crystal	space group	case	functional	remark	result
RhPtGe(301)	Pnma	-	r2SCAN	-	work function φ 4.87 eV
WMoO6	P21	-	r2SCAN+rVV10	-	magnetic moment 0.00 μB/atom
indium antimonate (InSbO4)	P2/c	-	optB86b-vdW	-	E_f -1.61 eV atom⁻¹
B2 YAg(211)	-	-	PBE	-	work function φ 3.17 eV
LiLaSn	F-43m	-	PBE	-	magnetic moment 0.00 μB/atom
Pd4PbGeAs2	Imm2	-	r2SCAN+rVV10	-	density 9.89 g cm⁻³; E_compound − E_competing phases 54 meV per atom; E_coh per atom 4.25 eV atom⁻¹; DOS at the Fermi level 0.37 per eV per atom
PtGeP	Pbca	-	r2SCAN+rVV10	-	magnetic moment 0.00 μB/atom
K3InV2O8	P-3m1	-	r2SCAN	-	energy gain on self-trapping of an excess electron 0.83 eV; self-trapped electron level depth 1.92 eV
scheelite-type yttrium orthoarsenate	-	-	r2SCAN	-	E_f -2.61 eV atom⁻¹
Sb in Cu at 360 °C and −0.5 GPa	-	-	PBEsol	positive pressure is hydrostatic tension	solute–vacancy exchange barrier 0.456 eV; solute-induced relaxation volume 10.9 Å³; attempt frequency 3.22 THz
SiC: 4H-SiC with 3 Cl and 1 Si added, in charge state +2, structure 6542dd	-	-	our DFT code (PBEsol)	-	relative energy (starting structure = 0) 2.16 eV
K2NaAlH6	Fm-3m	-	r2SCAN	-	magnetic moment 0.00 μB/atom
La3Pt4Cu4(011)	Immm	-	r2SCAN	on (011), nearest to La and Pt	r2SCAN dissociative adsorption energy of CH4 (adjacent fragments) 0.35 eV
lithium cesium tungstate (CsLiWO4)	F-43m	-	r2SCAN, averaged at 300 K	-	average hole effective mass 3.85 m0
10^17.5 cm⁻³ K-doped SnO from growth at 400 °C and anion share 1	-	-	VASP (PBEsol with hybrid band edges)	an upper limit	base-10 logarithm of the compensating charge per cubic centimeter 12
CsWO3(OH)	P21	-	r2SCAN	-	density 4.98 g cm⁻³; E_coh per atom 5.22 eV atom⁻¹
Ga3InAs3Sb deformed to −2% strain	-	-	PBEsol	-	mixing enthalpy ΔH_mix relative to the binaries 53.1 meV per atom
Si: the Si(001) surface with 1 Ge, 4 O and 1 H added, and 1 Si removed, structure 9bde16	-	-	our DFT code (PBEsol)	-	relative energy (starting structure = 0) -1.15 eV
ZnNiSb2F16	P21/c	-	r2SCAN+rVV10	-	magnetic moment 0.00 μB/atom
cesium calcium orthophosphate (CsCaPO4)	P63	-	a hybrid's calculation of manganese's light (HSE06 ΔSCF on r2SCAN+U's structure, scaled to measurement)	-	Mn²⁺ emission energy 2.47 eV
FeAl2Te4	I-4	-	r2SCAN	-	E_f -0.40 eV atom⁻¹
CsYS2	R-3m	-	r2SCAN	-	magnetic moment 0.00 μB/atom
CaY2CF4	R-3m	-	r2SCAN	-	E_f -3.27 eV atom⁻¹
CsBa2NbO5	I4/mcm	oxygen interstitial	r2SCAN	-	O binding energy (one added atom) 0.87 eV; relaxation volume Ω_rel of an interstitial oxygen atom 62.1 Å³; difference in total cell magnetic moment (with minus without one interstitial O atom) 0.00 μB
TlIF4	P4/m	-	vdW-DF-cx	-	E_f -1.56 eV atom⁻¹
EuIr2B2	I4/mmm	-	PBE	-	magnetic moment 1.37 μB/atom
GaAs–GaP alloy (15% GaP) with germanium and tellurium doping levels of 10^20.2 and 10^18.8 cm⁻³, respectively, grown at 1000 °C (anion share 0, hydrogen pressure 10^−1 bar) and post-annealed at 475 °C	-	-	VASP (PBEsol with hybrid band edges)	-	common logarithm of the number of holes per cubic centimeter 19.20; log₁₀ of the solute saturation concentration in cm⁻³ 20.35; solute supersaturation Δμ -0.0392 eV
CoSn2TaS8	Pm	anion: S	r2SCAN+rVV10	-	hydrolysis reaction energy ΔE for H2S generation -0.94 eV per H₂O
Cd-substituted ATO-type AlAsO4 in the H form	-	-	r2SCAN-D4 geometry with tabulated atomic radii	-	pore limiting diameter 3.9 Å
system of composition (HF)(H2O)(C2H5OH)	-	-	PySCF (PBE-D3)	-	Eb per molecule 31.2 kJ mol⁻¹; relative many-body contribution to the interaction energy 16.8 %; binding energy of the most weakly bound molecule 52.8 kJ mol⁻¹
CaPtZnSi2(101)	I4mm	-	r2SCAN	-	surface energy γ 1.12 J/m^2
thorium nitride fluoride (ThNF)	R-3m	-	r2SCAN+rVV10	-	magnetic moment 0.00 μB/atom